Computed values

1. rocksalt YbP: HSEsol formation energy -1.2 eV per atom
2. La5Si3 (#140): r2SCAN+D3 volume 28 Å³ per atom [expt.: volume = 28.05 Å³/atom (diffraction)]
3. rocksalt CaSe (#225): OFR2 isotropic shear modulus 36.9 GPa, isotropic Young's modulus 90.3 GPa, isotropic Poisson's ratio 0.224, elastic constant C11 124 GPa, elastic constant C12 19.7 GPa, elastic constant C13 19.7 GPa
4. galena (PbS) (Fm-3m): AM05 computed band gap 0.3 eV [expt.: band gap = 0.4 eV (bulk)]
5. AlB2-type ErSi2: MS2 formation energy -0.4 eV per atom
6. InF3 (R-3c): GGA-PBEsol volume 15 Å³ per atom [expt.: volume = 15.19 Å³/atom (diffraction)]
7. V2GeC MAX phase: r²SCAN (remark: the same as without the splitting, since it is a metal in r²SCAN) highest phonon at Γ with LO-TO splitting 665 cm⁻¹
8. Na2Ta4O11 (R-3c): HSE06, corrected for spin-orbit coupling computed band gap 4.9 eV [expt.: band gap = 4.1 eV (powder, UV-vis diffuse reflectance)]
9. BaFeF4 (Cmc21): PBE+U formation energy -3.4 eV per atom
10. γ-CuBr: rVV10 lattice constant a 5.740 Å [expt.: a = 5.691 Å (sphalerite, 298 K)]
11. VMoO5 (#85): revPBE (remark: in its own antiferromagnetic order) net magnetic moment 0.0 μB per atom
12. BiTeI (#156): vdW-DF-cx computed band gap 1.1 eV [expt.: band gap = 0.38 eV (trigonal layered ambient-pressure phase)]